## TaO<sub>2</sub> (space group I4<sub>1</sub>/amd, no. 141)
r²SCAN results
V/N: 11.8 Å³/atom
measured: TaO2 (I41/a): volume = 11.31 Å³/atom (diffraction)

## demicheleite-(Br) (BiSBr)
PBE0@PBE results
calculated minimum direct band gap: 3.417 eV
measured: BiSBr (Pnma): smallest direct gap = 2.03 eV (film, photothermal deflection spectroscopy)

## AgPtRu<sub>2</sub> (space group P3m1, no. 156), -3% biaxial strain in the (0001) plane
WC results
DOS within ~0.4 eV of E<sub>F</sub>: 0.676 states/eV per atom

## InGaNSb (space group Pmm2)
PET-OMAD-S (machine-learned potential) results
V/N: 20.9 Å³/atom

## Zr<sub>2</sub>PbBaO<sub>6</sub> (space group Pmm2, no. 25), +1.5% uniaxial strain along [001]
vdW-DF results
remark: doubtful
orientationally averaged effective hole mass (harmonic average): 1.652 m₀

## WTaS<sub>4</sub>, atomically thin sheet, +1.5% uniaxial strain in its plane, at right angles to a shortest lattice vector, other dimensions held
GGA-PBEsol results
work function φ: 5.89 eV

## FeSeS (space group Pmn2<sub>1</sub>, no. 31), -1.2% biaxial strain in the (100) plane
PET-OMAD-S (machine-learned potential) results
strain energy: 4.029 meV atom⁻¹
average in-plane normal stress (+ tensile, − compressive): -3.930 GPa

## HfSi3O8 (space group Fmm2), on the lattice of GeSi3O8
GGA-PBE results
calculated band gap: 4.83 eV

## 2H-WSSe (space group P63mc), +4.5% shear strain between [1-100] and [11-20]
GFN1-xTB (tight binding) results
calculated minimum direct band gap: 2.055 eV
measured: WSSe (alloy, P63/mmc): optical gap = 1.77 eV (1 layer, micro-photoluminescence peak)

## Al<sub>3</sub>CuCo (space group I4mm, no. 107), -1% biaxial strain in the (001) plane
CHGNet 0.3.0 (machine-learned potential) results
strain energy: 0.782 meV atom⁻¹
average in-plane normal stress (+ tensile, − compressive): -0.801 GPa

## ordered Sn<sub>0.625</sub>Si<sub>0.375</sub> (space group P3m1, no. 156), +0.75% biaxial strain in the (0001) plane
GFN1-xTB (tight binding) results
V/N: 29.4 Å³/atom

## SnSi5 (space group I-4m2)
GGA-PBEsol results
V/N: 22.1 Å³/atom

## FeCoB (space group Fmmm)
DFT-LDA results
DOS within ~0.2 eV of E<sub>F</sub>: 0.868 states/eV per atom
spin polarization ratio near the Fermi energy: -23.67 %
largest local spin magnetic moment μ<sub>spin</sub>: 1.830 μ_B

## CdMnTe2 (space group Cm), +0.75% shear strain between [100] and [010]
RPBE results
largest local spin magnetic moment μ<sub>spin</sub>: 4.059 μ_B

## NbAl12 (space group Im-3)
GGA-PBEsol results
calculated band gap: 0.00 eV

## Ge<sub>2</sub>Sn (space group P-3m1, no. 164)
DFT-LDA results
V/N: 25.5 Å³/atom